Within DFT-HSE06, cubic ZrSnNi4 in F-43m (under 2.5 GPa) (remark: without LO-TO splitting) is found to have a highest Γ-point phonon frequency of 361 cm^-1.
Within PET-OMat-S (machine-learned potential), tetragonal MnFeAuAl3 in I4/mmm (remark: doubtful: it relaxed to a cell whose proportions differ from the given one's by over 8%; without LO-TO splitting) is found to have a highest Γ-point phonon frequency of 358 cm^-1.
Within PET-OMAD-S (machine-learned potential), hexagonal KBC in P6_3/mmc (remark: without LO-TO splitting) is found to have a highest Γ-point phonon frequency of 930 cm^-1.
Within DFT-PBEsol, rhombohedral ordered Mg0.4Hg0.6Se0.2Te0.8 in R3m (with the lattice vectors of Mg2Hg3STe4) (remark: without LO-TO splitting) is found to have a highest Γ-point phonon frequency of 268 cm^-1.
rhombohedral EuIrCuZn in R3m was studied in DFT-PBEsol (remark: without LO-TO splitting), where its highest Γ-point phonon frequency equals 246 cm^-1.
L12 CrCo3 in Pm-3m was studied in DFT-PBEsol (remark: without LO-TO splitting), where its highest Γ-point phonon frequency equals 263 cm^-1.
Within HSE06+D3(BJ), 1T-HfTe2 (under 1 GPa) (remark: without LO-TO splitting) is found to have a highest Γ-point phonon frequency of 202 cm^-1.
Within DFT-PBEsol, trigonal CsScCdF6 in P312 (remark: without LO-TO splitting) is found to have a highest Γ-point phonon frequency of 473 cm^-1.
Within DFT-r2SCAN, tetragonal Al3PAs2 in I-4m2 (+1.6% biaxial strain parallel to (110)) (remark: without LO-TO splitting) is found to have a highest Γ-point phonon frequency of 430 cm^-1.
Within optB86b-vdW, ScRhTe in F-43m (+2.25% biaxial strain in the (001) plane) (remark: without LO-TO splitting) is found to have a highest Γ-point phonon frequency of 232 cm^-1.
tetragonal Pt5Au in P4/mmm was studied in DFT (LDA) (remark: without LO-TO splitting), where its highest Γ-point phonon frequency equals 200 cm^-1.
Within DFT-r2SCAN, cubic NiAlSb in F-43m (remark: without LO-TO splitting) is found to have a highest Γ-point phonon frequency of 240 cm^-1.
rhombohedral PbZn3Te4 in R3m was studied in DFT-PBEsol (remark: without LO-TO splitting), where its highest Γ-point phonon frequency equals 184 cm^-1.
trigonal ordered Ga2.5Al0.5N2P in P3m1 was studied in PET-MAD-S 1.6 (machine-learned potential) (remark: without LO-TO splitting), where its highest Γ-point phonon frequency equals 680 cm^-1.
monoclinic AsSeCl in C2/m (under 2 GPa) was studied in rVV10 (remark: without LO-TO splitting), where its highest Γ-point phonon frequency equals 263 cm^-1.
Within DFT-r2SCAN, hexagonal VSe in P6_3/mmc (-2% uniaxial strain parallel to [0001]) (remark: not the ground state; without LO-TO splitting) is found to have a highest Γ-point phonon frequency of 263 cm^-1.
triclinic PdSe2Br2Cl4 in P-1 was studied in HSE06+D3 (remark: without LO-TO splitting), where its highest Γ-point phonon frequency equals 410 cm^-1.
MgCdO2 in Pmmn was studied in PET-OMAD-S (machine-learned potential) (remark: without LO-TO splitting), where its highest Γ-point phonon frequency equals 495 cm^-1.
Within DFT-r2SCAN, orthorhombic ordered Hf0.5Ti0.5Nb4 in Cmmm (+1.5% biaxial strain parallel to (010)) (remark: without LO-TO splitting) is found to have a highest Γ-point phonon frequency of 222 cm^-1.
Within SevenNet-l3i5 (machine-learned potential), KMgTlF4 in I4mm (remark: without LO-TO splitting) is found to have a highest Γ-point phonon frequency of 419 cm^-1.
monoclinic SrBiBS4 in C2/m (biaxially strained by +2.4% in the (100) plane, cell otherwise fixed) was studied in DFT-PBEsol (remark: without LO-TO splitting), where its highest Γ-point phonon frequency equals 881 cm^-1.
hexagonal Zn4InGaO7 in P6_3/mmc (-1.2% biaxial strain parallel to (11-20)) was studied in DFT-r2SCAN (remark: without LO-TO splitting), where its highest Γ-point phonon frequency equals 653 cm^-1.
Within DFT-r2SCAN, wurtzite InAs (-4.5% biaxial strain parallel to (0001)) (remark: without LO-TO splitting) is found to have a highest Γ-point phonon frequency of 229 cm^-1. When InAs (P63mc) is measured, the highest zone-centre phonon is 217.2 cm⁻¹ (nanostructure, 78 K, Raman scattering).
cubic Fr2MoAgCl6 in Fm-3m (with the lattice vectors of Fr2MoAgBr6) was studied in DFT-r2SCAN (remark: without LO-TO splitting), where its highest Γ-point phonon frequency equals 258 cm^-1.